Calculated properties

When monoclinic AgMnO2 [C2/m, #12] (under biaxial strain of +2% in the (100) plane) is calculated with HISS (remark: not the ground state; doubtful), the calculated band-gap energy is 2.76 eV. Experimentally, unstrained AgMnO2 (C2/m) has a band gap of 1.43 eV (powder, indirect optical transition).

We ran r²SCAN on orthorhombic La2Ag4ZnIn3 [Amm2, #38] and found that its length of lattice vector a is 6.648 Å, its b lattice parameter is 6.728 Å, its unit-cell edge length c is 10.60 Å, its ρ is 7.839 g/cm3, its mean nearest-neighbor separation is 2.797 Å and its shortest La–neighbor distance in the first coordination shell is 3.495 Å.

When monoclinic KSbO2 [C2/c, #15] is calculated with r²SCAN, the K–neighbour distance averaged over the 6 closest atoms is 2.856 Å.

We ran PET-OMat-S (machine-learned potential) on Ga2AlNP2 [Imm2] and found that its enthalpy of formation is -0.45 eV per atom.

We ran HSE on Ba2La4SO7 [R3m] and found that its length of lattice vector a is 7.548 Å, its unit-cell edge length c is 18.31 Å, its ρ is 5.372 g/cm3, its mean nearest-neighbor separation is 2.477 Å, its shortest La–neighbor distance in the first coordination shell is 2.413 Å and its maximum first-shell bond length around lanthanum is 2.563 Å.

We ran MACE-MPA-0+D3(BJ) (machine-learned potential) on Ba2SbNbO6 [C2/m] and found that its average volume per atom is 15.6 A^3/atom.

We ran PET-OMAD-S (machine-learned potential) on orthorhombic GeSi9 [Imm2, #44] (remark: without LO-TO splitting) and found that its highest Γ-point phonon frequency is 500 cm⁻¹.

We ran DFT-LDA on rhombohedral BaAl2As2 [R-3m, #166] (at the lattice parameters of BaGa2As2) and found that its calculated band-gap energy is 0.00 eV.

When monoclinic Ag2ZnSiSTe3 [Cm, #8] is calculated with HSE, the calculated band-gap energy is 0.97 eV.

We ran GGA-PBEsol on monoclinic ScInAl2N4 [P2/m, #10] and found that its K0 is 223 GPa.

When Ta4GeSi7 [Pmm2] (on the lattice of W4GeSi7) is calculated with HISS, the electronic density of states near the Fermi level (within about 0.4 eV) is 0.205 states/eV per atom.

When monoclinic InSn2Te3 [C2/m, #12] is calculated with GGA-PBEsol, the average volume per atom is 30.4 A^3/atom.

We ran r²SCAN on rhombohedral W2NiAl3 [R-3m, #166] (ε_[0001] = -1.5%, uniaxial) and found that its length of lattice vector a is 5.007 Å, its unit-cell edge length c is 11.19 Å, its ρ is 10.41 g/cm3, its mean nearest-neighbor separation is 2.476 Å, its shortest Ni–neighbor distance in the first coordination shell is 2.359 Å and its maximum first-shell bond length around nickel is 2.359 Å.

When trigonal InAl3As3Bi [P3m1, #156] is calculated with B3LYP, the calculated lowest direct bandgap is 0.785 eV.

We ran PBEsol+D3(BJ) on monoclinic AlGaSSe2 [Cc, #9] and found that its electron band mass is 0.27 mₑ.

We ran HISS on V2Fe [P-3m1] and found that its calculated band-gap energy is 0.00 eV.

When monoclinic ZrPtSSe3 [Pm, #6] is calculated with r²SCAN+D3(BJ), the average volume per atom is 22.4 A^3/atom.

When orthorhombic VGe3S8 [Immm, #71] is calculated with r²SCAN+D3(BJ) (remark: not the ground state; doubtful: the cell and its end members may not have kept one structure), the mixing energy relative to VS2 and GeS2 in the P42/mnm structure is -3.886 meV/atom.

We ran GGA-PBEsol on rhombohedral Ga4NAs2P [R3m, #160] and found that its enthalpy of formation is -0.18 eV per atom.

We ran MACE-MPA-0 (machine-learned potential) on Sc3AlO [Pmmm] and found that its Voigt–Reuss–Hill shear modulus is 45.27 GPa, its Young's modulus (Voigt–Reuss–Hill average) is 115.9 GPa, its Poisson's ratio from the Hill-averaged bulk and shear moduli is 0.281, its longitudinal sound speed in the polycrystalline material is 6.581 km s⁻¹, its vt (polycrystal) is 3.634 km s⁻¹ and its Debye characteristic temperature from elastic data is 466.7 K.

When trigonal Hf2TiSe4Te2 [P3m1, #156] (shear strain of +6.75% between the [11-20] and [0001] directions) is calculated with rVV10, the electronic density of states near the Fermi level (within about 0.2 eV) is 0.277 states/eV per atom, the E_strain is 4.148 meV/atom and the τ is 0.723 GPa.

When MoP2 [Cmc21] (-1.5% uniaxial strain along [100], other dimensions held) is calculated with HSE, the softest optical mode frequency at q = 0 (negative if unstable) is 228.0 cm⁻¹.

When monoclinic Si2GeSn [Cm, #8] (ε_[010] = -1.5%, uniaxial) is calculated with GFN1-xTB (tight binding) (remark: without LO-TO splitting), the highest Γ-point phonon frequency is 476 cm⁻¹.

When rhombohedral Mg2Zn3S3Te2 [R3m, #160] is calculated with revPBE0, the calculated lowest direct bandgap is 1.994 eV.